formula	space group	case	theory	remark	highest zone-center phonon frequency [cm-1]	observed
Zn2SeTe	P3m1	-	PBE+D3+U	without LO-TO splitting	212	-
AlIn$_{5}$N$_{6}$	Cm, #8	-	GFN1-xTB (tight binding)	without LO-TO splitting	473	-
antifluorite Mg$_{2}$Si	-	-	PBE	without LO-TO splitting	274	highest zone-centre phonon 267 cm⁻¹ (at 300 K)
Mg$_{2}$Cd$_{3}$Sn$_{3}$O$_{8}$	C2, #5	-	SevenNet-0+D3(BJ) (machine-learned potential)	doubtful: it relaxed to a cell whose proportions differ from the given one's by over 8%; without LO-TO splitting	532	-
AgCuAl2	P2/m	+1.2% biaxial strain in the (001) plane	PET-OMAD-S (machine-learned potential)	without LO-TO splitting	363	-
InGaSSe	P$\bar{6}$m2, #187	-3% [0001] uniaxial strain	SevenNet-0+D3(BJ) (machine-learned potential)	without LO-TO splitting	277	-
fluorite-type NiSi$_{2}$	-	(111)-plane biaxial strain: -1%	GFN1-xTB (tight binding)	without LO-TO splitting	200	-
TiFe$_{5}$Co$_{6}$	P2/m, #10	-	MACE-MPA-0 (machine-learned potential)	without LO-TO splitting	278	-
Sc$_{2}$In$_{3}$BN$_{6}$	Cm, #8	-	PET-OMat-S (machine-learned potential)	without LO-TO splitting	1063	-
Cd$_{2}$AsI	P3m1, #156	sheared by +3% between the [0001] and [1$\bar{1}$00] axes	PET-OMAD-S+D3(BJ) (machine-learned potential)	without LO-TO splitting	226	-
HgZnSe$_{2}$	R3m, #160	(0001)-plane biaxial strain: +1%	PBEsol	without LO-TO splitting	209	-
SnSi$_{3}$	P2$_{1}$/m, #11	using the GeSi$_{3}$ cell parameters	CHGNet 0.3.0 (machine-learned potential)	without LO-TO splitting	490	-
BaSrTi$_{2}$O$_{6}$	P4/mmm, #123	under uniaxial strain of +1.5% in the [001] direction, other dimensions fixed	PBE	without LO-TO splitting	644	-
Na$_{2}$NiO$_{2}$	Immm, #71	under uniaxial strain of +3% in the [100] direction, other dimensions fixed	PBEsol	without LO-TO splitting	580	-
hexagonal CrSi$_{2}$	-	+1.2% [0001] uniaxial strain	PBEsol	without LO-TO splitting	475	unstrained CrSi2 (P6422): highest zone-centre phonon 456 cm⁻¹ (single crystal, 295 K, circularly polarised Raman)
As4S3Te3	R3m	-	PBE+D3(BJ)	without LO-TO splitting	276	-
MgZnF4	Cmmm	-	RPBE	without LO-TO splitting	475	-
LuAl$_{3}$N$_{4}$	P3m1, #156	-	PBEsol	without LO-TO splitting	801	-
W$_{7}$Co	Cmmm, #65	-	MACE-MPA-0 (machine-learned potential)	without LO-TO splitting	184	-
SnMoS4	P-6m2	+2% biaxial strain in the (0001) plane	PET-OMat-S+D3(BJ) (machine-learned potential)	without LO-TO splitting	397	-
GeSiS$_{4}$	I$\bar{4}$, #82	-	PBEsol	without LO-TO splitting	523	-
GeSi7	Amm2	at 3 GPa	PET-OMAD-S (machine-learned potential)	without LO-TO splitting	515	-
CuAu-ordered Ga$_{2}$PAs	P$\bar{4}$m2, #115	-	PBEsol	without LO-TO splitting	344	-
Ge$_{7}$Si$_{3}$	R3m, #160	-	PET-OMat-S (machine-learned potential)	without LO-TO splitting	453	-
CdHgS2	P-4m2	-	PET-OMat-S (machine-learned potential)	without LO-TO splitting	263	-
SnGeSe$_{4}$	I$\bar{4}$, #82	(001)-plane biaxial strain: +1.5%	PBE	without LO-TO splitting	269	-
TiFe$_{2}$Pd	P4mm, #99	-	MACE-MPA-0 (machine-learned potential)	without LO-TO splitting	221	-
Cd$_{3}$Tl	R$\bar{3}$m, #166	-	MACE-MPA-0 (machine-learned potential)	without LO-TO splitting	111	-
TlPbI3	Pm-3m	-	PBE	without LO-TO splitting	71	-
W2SSe3	P3m1	-	PBE+D3(BJ)	without LO-TO splitting	412	-
Fe$_{2}$PtCo	Cmmm, #65	-	EAM (force field)	without LO-TO splitting	269	-
WNbO4	Cmmm	-	CHGNet 0.3.0 (machine-learned potential)	doubtful: it relaxed to a cell whose proportions differ from the given one's by over 8%; without LO-TO splitting	495	-